## ordered LaIn0.125Al0.875O3 (Pm-3m)
HSE06 results
theoretical band gap: 4.7 eV

## Gd2WO6 (P212121)
HSE06 results
theoretical band gap: 5.0 eV

## Ba2InSbSe5 (Cmc21)
HSE06 results
theoretical band gap: 1.5 eV
measured: band gap 1.92 eV (powder)

## γ-Ca2SiO4 (Pnma)
HSE06 results
theoretical band gap: 5.9 eV

## ordered Mg0.5Zn0.5S (Pna21)
DD-r2SCANH with spin-orbit coupling results
theoretical band gap: 4.9 eV

## SrO3 (Aea2)
DD-r2SCANH with spin-orbit coupling results
theoretical band gap: 6.7 eV

## Pb3TiO5 (P4mm)
HSE06 results
theoretical band gap: 2.1 eV

## Cs2Th3Te6 (C2/m)
r2SCAN+rVV10 results
theoretical band gap: 0.0 eV

## Pd6S (P21/c)
r2SCAN results
theoretical band gap: 0.0 eV

## beta-PtO2
HSE06 results
theoretical band gap: 2.0 eV
measured: PtO2 (P-3m1): band gap 1.8 eV (nanostructure, quoted from Jin et al.)

## CaBiO2Cl (P21/m)
DD-RSH-CAM with spin-orbit coupling results
theoretical band gap: 5.5 eV

## ordered Ga0.75Al0.25P (I-42m), start: r²SCAN
GW (G0W0@r2SCAN) results
theoretical band gap: 2.5 eV